Simulation summary

crystal  space group  system  theory  remark  result  experiment
tetragonal Ba₂Lu₂O₅  #123  -3% (001) biaxial strain  r2SCAN  -  lattice parameter a 4.178 Å; lattice parameter c 8.588 Å; mass density 7.804 g/cc; ⟨d_NN⟩ 2.275 Å; distance from barium to the closest atom in its first coordination shell 2.758 Å; maximum distance from Ba to its first-shell neighbors 3.253 Å  -
rhombohedral ordered Mg₀.₂₅Cd₀.₂₅Zn₀.₅Te  #160  -  PBEsol  without LO-TO splitting  highest phonon wavenumber at q = 0 (without LO–TO splitting) 272 cm⁻¹  -
tetragonal NbZr₂Zn₃  #123  -  WC  -  calculated bandgap energy 0.00 eV  -
rhombohedral NaSbSe₂  #166  -  PBEsol  -  mass density 4.960 g/cc; ⟨d_NN⟩ 2.906 Å; lattice parameter a 4.088 Å; lattice parameter c 21.01 Å; mean distance between the antimony site and the 6 closest atoms 2.871 Å  NaSbSe2 (β, NaCl type, high-temperature modification, Fm-3m): density = 4.68 g/cm³ (directly measured, not X-ray density)
cubic perovskite rubidium calcium hydride  -  -  optB88-vdW  -  V/N 18.2 Å³/atom  volume = 18.80 Å³/atom (diffraction)
monoclinic RbBaBO₃  #12  -  PBEsol  -  V/N 16.1 Å³/atom  -
A-type lanthanum(III) oxide  -  -  HSE06  -  calculated minimum direct band gap 5.404 eV  La2O3 (C-form, Ia-3): optical gap = 5.6 eV (film, onset of strong absorption, UV absorption edge)
Ir2Hg5  C2/m  on the lattice of Ir2Ag5  PBEsol  -  DOS near E_F (about ±0.2 eV) 0.552 states/eV per atom  -
CaNiF6  R-3  +3% uniaxial strain along [1-100]  r2SCAN+rVV10  -  calculated minimum direct band gap 2.325 eV  -
monoclinic ordered GeS₀.₈Se₀.₂  #12  -  PET-OMat-S (machine-learned potential)  -  frequency of the lowest Γ-point optical mode (negative values denote imaginary frequencies) -121.0 cm⁻¹  -
LaNi2In2B  P4/mmm  -  LDA  -  calculated bandgap energy 0.00 eV  -
hexagonal KSrCO₃F  #187  -  PBEsol  -  heat of formation -2.49 eV/atom  -
tetragonal CaMgIn  #129  at p = 2 GPa  r2SCAN  -  frequency of the lowest Γ-point optical mode (negative values denote imaginary frequencies) 76.62 cm⁻¹  -
tetragonal Li₂AgAsS₄  #121  -  PBEsol  without LO-TO splitting  highest phonon wavenumber at q = 0 (without LO–TO splitting) 403 cm⁻¹  -
orthorhombic PbGeSi₂O₈  #71  -  PBEsol  -  effective mass of electrons 0.24 mₑ  -
tetragonal Si₅C  #119  +2.25% (001) biaxial strain  r2SCAN+D3(BJ)  -  DOS near E_F (about ±0.2 eV) 0.025 states/eV per atom  -